hexagonal W3Ru3AlSi2 in P-62m, at 2 GPa by DFT-PBE => cell parameter a 6.136 Å, c 3.983 Å, mass density 11.99 g/cm3, avg. NN distance rNN 2.462 Å, d_min(W–first shell) 2.684 Å, longest W–X distance (X = first-shell neighbor) 3.385 Å
Ge5Si9 in R3m by Tersoff (force field) => minimum optical phonon frequency ω_min at the Γ point (imaginary modes negative) 50.44 1/cm
hexagonal ordered Ba0.5Sr0.5Ga5 in P6/mmm by PET-OMAD-S (machine-learned potential) => ΔEf -0.27 eV/atom
tetragonal Pt6InAs in P4/mmm by PET-MAD-S 1.6 (machine-learned potential) => C44 44.99 GPa, Voigt-Reuss-Hill Poisson ratio ν_VRH 0.405, longitudinal sound velocity vl (polycrystalline) 3.646 km s⁻¹, transverse elastic wave velocity in the polycrystal 1.455 km s⁻¹, θD from the mean sound velocity 195.5 K
Pt3Al7 in Im-3m, -1% biaxial strain in the (110) plane by MEAM (force field) (remark: doubtful: the cells may differ in a second way, such as a distortion that only some of them made, so their differences needn't come from the stated change) => V/N 18.0 Å^3/atom
tetragonal YSc2GaN4 in I-4m2 by DFT-PBEsol => effective mass of electrons 0.25 m_e
cubic ZnO in F-43m by GW (G0W0 from PBE) => calculated Eg 1.92 eV; vs experiment: band gap 3.27 eV (zinc blende)
GeSb2STe3, two-dimensional crystal, +1.6% uniaxial strain along the shortest lattice vector by DFT-PBEsol (remark: doubtful) => ionisation energy 4.48 eV
trigonal Sc5FeN6 in P-3m1 by DFT-PBEsol => ΔEf -1.74 eV/atom
monoclinic Sn4S2TeSe in Pm by rVV10 => V/N 29.1 Å^3/atom
monoclinic La2ScTiO6 in Pm by PET-OMat-S (machine-learned potential) (remark: without LO-TO splitting) => highest phonon wavenumber at q = 0 (without LO–TO splitting) 601 1/cm
NaReO4 in I41/a by SevenNet-l3i5 (machine-learned potential) => C44 9.59 GPa, Voigt-Reuss-Hill Poisson ratio ν_VRH 0.315, longitudinal sound velocity vl (polycrystalline) 2.696 km s⁻¹, transverse elastic wave velocity in the polycrystal 1.401 km s⁻¹, θD from the mean sound velocity 189.8 K
trigonal RuCo2Si6 in P-3m1, under biaxial strain of -1% in the (11-20) plane by DFT-PBEsol => V/N 13.1 Å^3/atom
hexagonal CdS in P63mc, at the lattice parameters of HgS by DFT-PBE => K0 45 GPa; vs experiment: unstrained CdS (P63mc): bulk modulus 61.5 GPa
rhombohedral GaAlO3 in R3m, under biaxial strain of -1.6% in the (11-20) plane by TASK => effective mass of electrons 0.35 m_e
alpha′-Ag3In by DFT (LDA) (remark: doubtful: it includes the strain energy of another functional's geometry) => ΔEf 0.00 eV/atom
tetragonal HfGeO4 in P-4m2, at 16 GPa by DFT-PBE => V/N 10.0 Å^3/atom; vs experiment: HfGeO4 (I41/a) at ambient pressure: volume 10.34 Å³/atom (diffraction)
Sc2InN3 in I4/mmm, -1.5% biaxial strain in the (001) plane, other dimensions held by PET-MAD-S 1.6 (machine-learned potential) => total energy per atom referenced to zero strain 7.933 meV atom⁻¹, average in-plane stress (tensile positive) -7.542 GPa
tetragonal Mg2PdZn in P4/mmm, uniaxially strained by +1% along [001], zero transverse strain by DFT (LDA) => mean density of states in a window of roughly ±0.2 eV centred on EF 0.306 states/eV per atom
trigonal In3AlGa2P6 in P31m, biaxially strained by +2% in the (0001) plane, cell otherwise fixed by optB86b-vdW => calculated lowest direct bandgap 0.809 eV
monoclinic SnMgGe2N4 in Cm by DFT-PBEsol => hole effective mass (harmonic mean over directions) 0.807 m_e
Al4Te2SeS in P3m1 by PBE+D3(BJ) => minimum optical phonon frequency ω_min at the Γ point (imaginary modes negative) 23.11 1/cm
monoclinic Ba3SrNi2O6 in Cc by PBE+U => cell parameter a 5.803 Å, b-axis lattice constant 11.38 Å, c 12.45 Å, β (conventional cell) 94.00 degrees
CoIrSi4 in R-3m by PET-OMat-S (machine-learned potential) => minimum optical phonon frequency ω_min at the Γ point (imaginary modes negative) 58.10 1/cm